Simulation summary

B3 aluminum phosphide | r2SCAN+D4 | heat of formation: -0.7 eV per atom [lab value: formation enthalpy = -166.5 kJ/mol, or -0.8628 eV/atom (single crystal, 298 K)]
Na3MoO4Cl (P4/nmm), on the r2SCAN structure | G0W0@PBE | calculated energy band gap: 7.4 eV
neodymium ditelluride (NdTe2) (P4/nmm) | DFT (LDA) | heat of formation: -1.3 eV per atom
γ-copper(I) bromide | revTPSS | calculated smallest direct band-gap energy E_g,dir: 0.51 eV [lab value: band gap = 2.94 eV (cubic, 293 K)]
monoclinic MoO2 (P21/c) | DFT-PBE | heat of formation: -1.9 eV per atom [lab value: formation enthalpy = -588.9 kJ/mol (298 K)]
tetragonal bismuth oxychloride (P4/nmm), r2SCAN+rVV10 optimized structure | LC-ωPBE | calculated energy band gap: 8.3 eV [lab value: band gap = 3.44 eV (tetragonal, powder, UV-vis diffuse reflectance)]
InNbO4 (P2/c) | vdW-DF3-opt2 | V/N: 12 Å³/atom [lab value: volume = 11.96 Å³/atom (diffraction)]
cesium manganese bromide (CsMnBr3) (P6_3/mmc) | MS2 (remark: in its own antiferromagnetic order) | net spin moment: 0.0 Bohr magnetons per atom
rock-salt ZrC (Fm-3m) | optB88-vdW | longitudinal wave velocity v_l: 8.22 km s⁻¹ | shear wave velocity: 5.00 km s⁻¹ | Debye temperature (Θ_D): 698 K [lab value: longitudinal speed of sound = 8.24 km/s (298 K), Debye temperature = 587 K (diffraction)]
cadmium silicon phosphide chalcopyrite | DFT-HSE06 | heat of formation: -0.3 eV per atom [lab value: formation enthalpy = -108.8 kJ/mol]
ZnWO4 (P2/c), on the r2SCAN structure | G0W0@r2SCAN | calculated energy band gap: 4.6 eV
cotunnite-type stannous chloride | r2SCAN, corrected for spin-orbit coupling | calculated energy band gap: 3.4 eV [lab value: band gap = 3.9 eV]
bunsenite (nickel oxide), after r2SCAN+U structural relaxation | GLLB-SC | calculated energy band gap: 3.0 eV [lab value: band gap = 4.0 eV (NaCl type, approximate experimental value)]
Ba4Au3Ge20 (Pm-3n) | LAK | heat of formation: -0.3 eV per atom
Li2PbGeS4 (I-42m) | rev-vdW-DF2 | lattice parameter a: 6.524 angstrom | unit-cell edge length c: 7.832 angstrom [lab value: a = 6.522, c = 7.76 Å]
NbPt3 (P21/m) | rVV10 | lattice parameter a: 4.981 angstrom | length of lattice vector b: 5.663 angstrom | unit-cell edge length c: 9.493 angstrom | ∠(a, c): 100.66 ° [lab value: b = 5.537 Å (on the paper's own axes)]